{"compound": "NaSnCl3", "space_group": "Pm", "method": "SevenNet-l3i5 (machine-learned potential)", "remark": "without LO-TO splitting", "top optical phonon [cm⁻¹]": 202}
{"compound": "Cd3Hg2ZnSe6", "space_group": "P3m1", "method": "DFT-PBEsol", "remark": "without LO-TO splitting", "top optical phonon [cm⁻¹]": 217}
{"compound": "CS2", "space_group": "Pnma", "system": "at 1 GPa", "experimental value": "CS2 (Cmce) at ambient pressure: highest zone-centre phonon 1530 cm⁻¹ (ATR infrared)", "method": "HSE06+D3", "remark": "without LO-TO splitting", "top optical phonon [cm⁻¹]": 1576}
{"compound": "NaLiMoO4", "space_group": "I-4", "method": "PET-OMat-S (machine-learned potential)", "remark": "without LO-TO splitting", "top optical phonon [cm⁻¹]": 828}